First-principles data

1. Ru<sub>4</sub>Si<sub>3</sub>Ge<sub>3</sub> (C222): PET-MAD-S 1.6 (machine-learned potential) volume 14.6 Å³/atom
2. Fe5Pt4Pd (P4/mmm): PET-OMat-S (machine-learned potential) volume 13.0 Å³/atom
3. Ni2PtAgCu4 (Pmm2): SevenNet-l3i5 (machine-learned potential) volume 12.8 Å³/atom
4. Nb<sub>3</sub>B<sub>4</sub> (Immm): DFT (PBEsol) volume 10.3 Å³/atom [experiment: volume 10.97 Å³/atom (diffraction)]
5. BaSrBi<sub>2</sub>NiTe<sub>2</sub>O<sub>12</sub> (R3): HSE06 hybrid DFT volume 13.3 Å³/atom
6. imiterite Ag<sub>2</sub>HgS<sub>2</sub>: r²SCAN+D3(BJ)-ATM volume 20.4 Å³/atom [experiment: volume 20.34 Å³/atom (diffraction)]
7. Cu<sub>4</sub>Hg<sub>2</sub>SnGeS<sub>8</sub> (Amm2): DFT (PBEsol) volume 20.2 Å³/atom
8. aragonite (CaCO<sub>3</sub>): HSE06 hybrid DFT volume 11.4 Å³/atom [experiment: volume 11.35 Å³/atom (diffraction)]
9. In<sub>2</sub>AlPSbAs (Pm): DFT (PBEsol) volume 27.2 Å³/atom
10. SrSnO2 (Pmmn): DFT (PBEsol) volume 20.4 Å³/atom
11. Sc<sub>3</sub>Cu<sub>3</sub>SeS<sub>5</sub> (P31m): vdW-DF2 volume 20.5 Å³/atom
12. SrCuSF (P4/nmm): r2SCAN meta-GGA volume 16.8 Å³/atom [experiment: volume 16.94 Å³/atom (diffraction)]
13. CsIF (I4/mmm): SevenNet-l3i5+D3(BJ) (machine-learned potential) volume 34.3 Å³/atom
14. Sr<sub>4</sub>PBr<sub>5</sub> (C2/m): r2SCAN meta-GGA volume 36.0 Å³/atom
15. Ti<sub>3</sub>Cu<sub>3</sub>S<sub>8</sub> (R-3m): N12 volume 17.0 Å³/atom
16. rock-salt AlAs (Fm-3m): rSCAN volume 18.1 Å³/atom [experiment: AlAs (F-43m): volume 22.67 Å³/atom (diffraction)]